{"formula": "CuScW2O8", "sg": "P2", "xc": "DFT (PBE)", "remark": "doubtful", "hole mass (harmonic mean over directions) [m_e]": 2.523}
{"formula": "SnCdO2", "sg": "P4mm", "case": "at 1.5 GPa", "xc": "PBE+D3(BJ)", "electron effective mass [m_e]": 0.36}
{"formula": "cinnabar-type mercury selenide", "case": "biaxial ε_∥ = +4.5%, (10-10) plane", "xc": "DFT (PBEsol)", "remark": "without LO-TO splitting", "highest zone-center phonon [cm-1]": 214, "measured": "unstrained HgSe (F-43m): highest zone-centre phonon 133 cm⁻¹ (90 K, Raman scattering)"}
{"formula": "ordered Mg0.5Cd0.25Zn0.25O", "sg": "P4/mmm", "case": "biaxial ε_∥ = -1.5%, (100) plane", "xc": "DFT (PBE)", "lowest optical phonon at the zone centre (negative if imaginary) [cm⁻¹]": 60.74}
{"formula": "rhombohedral molybdenum disulfide", "case": "pressurized to 4 GPa", "xc": "PET-MAD-S 1.6+D3(BJ) (machine-learned potential)", "remark": "without LO-TO splitting", "highest zone-center phonon [cm-1]": 447, "measured": "MoS2 (P63/mmc) at ambient pressure: highest zone-centre phonon 470 cm⁻¹ (300 K, infrared reflectivity)"}
{"formula": "CoPd", "sg": "R-3m", "case": "pressurized to 4.5 GPa", "xc": "DFT (r2SCAN)", "calculated band gap [eV]": 0.00, "measured": "Pd0.5Co0.5 (alloy) at ambient pressure: band gap 0 eV (metallic, no gap)"}
{"formula": "orthorhombic Ca2Si", "sg": "Pnma", "case": "-1% uniaxial strain along [010]", "xc": "SevenNet-0+D3(BJ) (machine-learned potential)", "remark": "without LO-TO splitting", "highest zone-center phonon [cm-1]": 257}
{"formula": "ordered Ge1.5Si1.5N4", "sg": "Imm2", "case": "biaxial ε_∥ = +2%, (001) plane", "xc": "GLLB-SC", "hole mass (harmonic mean over directions) [m_e]": 1.020}
{"formula": "LiLa4AuO8", "sg": "Cmmm", "xc": "DFT (PBEsol)", "hole mass (harmonic mean over directions) [m_e]": 4.173}
{"formula": "ScInAlN3", "sg": "P3m1", "case": "(10-10) plane strained biaxially by -2.25%, remaining dimensions unchanged", "xc": "DFT (LDA)", "hole mass (harmonic mean over directions) [m_e]": 0.688, "mean in-plane stress, positive in tension [GPa]": -13.86}
{"formula": "GeTe (germanium telluride)", "case": "nanosheet", "xc": "hybrid DFT (HSE06)", "calculated smallest direct gap [eV]": 1.160}
{"formula": "Hf2ZrTiS8", "sg": "P2/m", "xc": "SevenNet-0+D3(BJ) (machine-learned potential)", "formation energy [eV/atom]": -1.58}
{"formula": "Ga2AlBN4", "sg": "Cm", "xc": "HSEsol", "calculated smallest direct gap [eV]": 4.098}
{"formula": "KBiTe2", "sg": "R-3m", "case": "+1.6% biaxial strain in the (0001) plane, other dimensions held", "xc": "SevenNet-l3i5 (machine-learned potential)", "energy relative to the unstrained cell [meV/atom]": 3.400, "mean in-plane stress, positive in tension [GPa]": 0.868}
{"formula": "MgCdZnO3", "sg": "P3m1", "xc": "DFT (PBEsol)", "lowest optical phonon at the zone centre (negative if imaginary) [cm⁻¹]": 50.25}
{"formula": "KLaSn2O6", "sg": "I-42m", "case": "biaxial ε_∥ = -1.5%, (001) plane", "xc": "DFT (PBEsol)", "calculated smallest direct gap [eV]": 1.894}